DFT results

germanium ditelluride (No. 43), -3% isotropic strain within the (001) plane
functional: DFT-r2SCAN
lowest Γ-point phonon frequency excluding acoustic modes (imaginary reported as negative): 12.43 cm-1

Zn2Cu (P4/nmm), -1.2% biaxial strain in the (001) plane
functional: DFT-r2SCAN
lowest Γ-point phonon frequency excluding acoustic modes (imaginary reported as negative): 79.65 cm-1

NbNi2Ga (Fm-3m), on the lattice of VNi2Ga
functional: DFT-PBEsol
lowest Γ-point phonon frequency excluding acoustic modes (imaginary reported as negative): 171.7 cm-1

AlSnTe3 (No. 162), (0001) in-plane biaxial strain of +2%, no out-of-plane cell relaxation
functional: r2SCAN+rVV10
lowest Γ-point phonon frequency excluding acoustic modes (imaginary reported as negative): 35.12 cm-1

AgIr7 (P4/mmm)
functional: PET-OMat-S (machine-learned potential)
lowest Γ-point phonon frequency excluding acoustic modes (imaginary reported as negative): 49.46 cm-1

NaLi3ZrSe4 (P-43m)
functional: DFT-r2SCAN
lowest Γ-point phonon frequency excluding acoustic modes (imaginary reported as negative): 65.55 cm-1
relative permittivity εr (electronic contribution, averaged over directions): 3.602
zero-frequency electronic refractive index (directional average): 1.898
signed birefringence (nε − nω): 0.000

CaRhO6Br (No. 149)
functional: AM05
lowest Γ-point phonon frequency excluding acoustic modes (imaginary reported as negative): 172.8 cm-1

NiAs-type magnesium selenide, +1.5% isotropic strain within the (0001) plane
functional: DFT-r2SCAN
lowest Γ-point phonon frequency excluding acoustic modes (imaginary reported as negative): 123.1 cm-1
mean phonon thermal conductivity κph at a temperature of 300 K: 3.944 W/mK
κph(300 K) perpendicular to the c axis: 3.433 W/mK
κph ∥ c at 300 K: 4.966 W/mK
directionally averaged lattice thermal conductivity at 300 K without isotope scattering: 4.051 W/mK

TaVMoRu (No. 99), (100) in-plane biaxial strain of +1.5%, no out-of-plane cell relaxation
functional: PET-MAD-S 1.6 (machine-learned potential)
lowest Γ-point phonon frequency excluding acoustic modes (imaginary reported as negative): 119.1 cm-1

Al3PSb2 (No. 44), +3% isotropic strain within the (001) plane
functional: DFT-PBEsol
lowest Γ-point phonon frequency excluding acoustic modes (imaginary reported as negative): 66.97 cm-1
mean phonon thermal conductivity κph at a temperature of 300 K: 26.90 W/mK
directionally averaged lattice thermal conductivity at 300 K without isotope scattering: 27.52 W/mK

LaSc3S4 (No. 221)
functional: DFT-HSE06
lowest Γ-point phonon frequency excluding acoustic modes (imaginary reported as negative): 94.59 cm-1

Cs2SrMgBi2 (P-4m2)
functional: DFT (LDA)
lowest Γ-point phonon frequency excluding acoustic modes (imaginary reported as negative): 41.12 cm-1

Mn2Fe3 (No. 69), under 3 GPa
functional: MEAM (force field)
lowest Γ-point phonon frequency excluding acoustic modes (imaginary reported as negative): 60.80 cm-1

PtPd6Au (No. 225)
functional: SevenNet-l3i5 (machine-learned potential)
lowest Γ-point phonon frequency excluding acoustic modes (imaginary reported as negative): 71.29 cm-1

LaPtZn (No. 187)
functional: DFT-PBEsol
lowest Γ-point phonon frequency excluding acoustic modes (imaginary reported as negative): 74.30 cm-1

MoNi (No. 51), +2.25% shear deformation between [001] and [100]
functional: PET-MAD-S 1.6 (machine-learned potential)
lowest Γ-point phonon frequency excluding acoustic modes (imaginary reported as negative): 87.32 cm-1

BaPdSnSi2 (No. 107)
functional: DFT-PBEsol
lowest Γ-point phonon frequency excluding acoustic modes (imaginary reported as negative): 85.15 cm-1

infinite-layer SrCuO2 (No. 123), -1.6% isotropic strain within the (001) plane
functional: DFT-PBEsol
lowest Γ-point phonon frequency excluding acoustic modes (imaginary reported as negative): 150.5 cm-1

Li3SbS3Te (No. 160)
functional: DFT-r2SCAN
lowest Γ-point phonon frequency excluding acoustic modes (imaginary reported as negative): 58.71 cm-1
relative permittivity εr (electronic contribution, averaged over directions): 3.374
zero-frequency electronic refractive index (directional average): 1.837
signed birefringence (nε − nω): 0.118

MgZnSe2 (No. 166)
functional: SevenNet-l3i5 (machine-learned potential)
lowest Γ-point phonon frequency excluding acoustic modes (imaginary reported as negative): 41.62 cm-1

TiCoSi (No. 129), under 10 GPa
functional: DFT-HSE06
lowest Γ-point phonon frequency excluding acoustic modes (imaginary reported as negative): 188.5 cm-1

In2CuGa3O6 (No. 12)
functional: DFT-r2SCAN
lowest Γ-point phonon frequency excluding acoustic modes (imaginary reported as negative): 39.59 cm-1

Cu2HgGeTe2SSe (No. 8), +1.2% strain applied along the [001] axis
functional: PET-MAD-S 1.6 (machine-learned potential)
lowest Γ-point phonon frequency excluding acoustic modes (imaginary reported as negative): 30.74 cm-1

α-quartz GeO2 (P3121)
functional: DFT-PBEsol
lowest Γ-point phonon frequency excluding acoustic modes (imaginary reported as negative): 114.3 cm-1
relative permittivity εr (electronic contribution, averaged over directions): 3.207
zero-frequency electronic refractive index (directional average): 1.791
signed birefringence (nε − nω): 0.033
experimental value: refractive index 1.735 (quartz), size of the birefringence 0.04 (hexagonal); GeO2 (P42/mnm): electronic permittivity 4.1 (in the basal plane)